Computed values

With EAM (force field), we obtain for Fe2CoNi (Pmmm, orthorhombic) a volume of 11.4 Å³ per atom.
Calculations on ordered Sc0.5Al0.5BN2 (Pm, monoclinic) with DFT (PBEsol) (remark: doubtful: the cell and its end members may not have kept one structure) yield an energy of mixing from AlBN2 and ScBN2 in the Pmc21 structure of 58.80 meV/atom.
Calculations on a freestanding sheet of zirconium ditelluride (P-3m1, trigonal) (3 layers) with DFT (r2SCAN) yield a density of states within about 0.2 eV of the Fermi level of 0.260 states/eV per atom.
Calculations on the (001) surface of wolframite indium tantalate (P2/c, monoclinic) (10.3 Å film) with hybrid DFT (HSE06) yield an electron affinity of 3.45 eV.
Calculations on Hg2ZnTeS2 (Imm2) with PET-OMat-S+D3(BJ) (machine-learned potential) yield an energy of formation of -0.32 eV per atom.
With r²SCAN+D3(BJ), we obtain for a freestanding sheet of ordered W0.5Mo0.5SeTe (Pmn21, orthorhombic) (1 layer) (remark: doubtful) an ionization potential of 4.56 eV.
Calculations on ordered Cd0.8Hg0.2S (R3m, rhombohedral) with DFT (LDA) (remark: doubtful: it includes the strain energy of another functional's geometry) yield an energy of formation of -0.57 eV per atom.
Calculations on α-cristobalite silica with DFT (PBEsol) yield a calculated band gap of 5.59 eV. As measured, SiO2 (phase not stated) has a band gap of 9.0 eV (indirect).
With PBE+D3(BJ), we obtain for ordered Mg0.5Zn0.5Cl2 (C2/m, monoclinic) a shear modulus (Hill average) of 12.53 GPa and a Young's modulus (Hill average) of 32.00 GPa.
Calculations on a freestanding sheet of SnMgO2 (Aem2, orthorhombic) (1 layer) with HSE06@PBE yield a calculated smallest direct gap of 3.081 eV.
With DFT (r2SCAN), we obtain for Bi substituting for Ti in ilmenite-type ZnTiO3 (R-3) (1 in 8) a net spin moment of the cell of 1 μB and a largest spin moment on one atom of 0.155 μB.
Calculations on the (001) surface of iron trigallide (P42/mnm, tetragonal) (13.2 Å film) with DFT (PBE) (remark: doubtful) yield a surface energy of 1.72 J/m².
Calculations on ordered InTe0.25Se0.25S0.5 (Pm, monoclinic) with DFT (LDA) (remark: doubtful: the gap is so narrow that the bands may be inverted) yield a mean electron mass of 0.09 electron masses.
Calculations on YCd2 (P6/mmm, hexagonal) with PET-OMat-S (machine-learned potential) yield an energy of formation of -0.35 eV per atom.
With DFT (PBEsol), we obtain for the (0001) surface of tellurium-I (9.9 Å film) a mean distance to the nearest neighbour of 2.799 Å, a distance between the film's outermost nuclei of 7.232 Å and a shortest distance between two atoms of 2.726 Å.
Calculations on the (100) surface of CaFeCoP2 (I-4m2) (5.7 Å film) with DFT (PBE) (remark: doubtful) yield a calculated band gap of 0.00 eV.
With SevenNet-l3i5+D3(BJ) (machine-learned potential), we obtain for a neutral Al-site vacancy in GaAlO3 (R-3, rhombohedral) (40-atom cell, from the pure elements) a defect formation energy of 11.99 eV.
Calculations on the (110) surface of sphalerite-type zinc telluride (8.5 Å film) with PET-OMat-S (machine-learned potential) yield a surface energy of 0.23 J/m². In experiments on it, the surface energy is 0.56 J/m² ((110) face, fracture energy, fracture experiments).
Calculations on the (010) surface of ordered Ga0.75Al0.25N (Cm, monoclinic) (4.7 Å film) with HSE06@PBE yield a calculated smallest direct gap of 2.691 eV. In experiments on Ga0.75Al0.25N (alloy, P63mc), the band gap is 3.95 eV (film, 106 nm, 300 K, spectroscopic ellipsometry).
With vdW-DF-cx, we obtain for Cl incorporated on the S sublattice (site 4 of 4) in W3ReS8 (Pmm2, orthorhombic) (12.5% Cl) a density of states within about 0.4 eV of the Fermi level of 0.187 states/eV per atom.
Calculations on the (100) surface of Ga3As2P (I-4m2) (8.0 Å film) with DFT (r2SCAN) yield an electron affinity of 3.97 eV.
Calculations on Y4InN5 (Immm, orthorhombic) with optB88-vdW (remark: doubtful: it includes the strain energy of another functional's geometry) yield an energy of formation of -1.56 eV per atom.
With DFT (PBE), we obtain for the (11-20) surface of IrCu (P-6m2, hexagonal) (5.3 Å film) a work function of 5.03 eV.
Calculations on the (11-20) surface of CdMnTe2 (P-3m1, trigonal) (8.1 Å film) with DFT (LDA) yield a work function of 5.06 eV.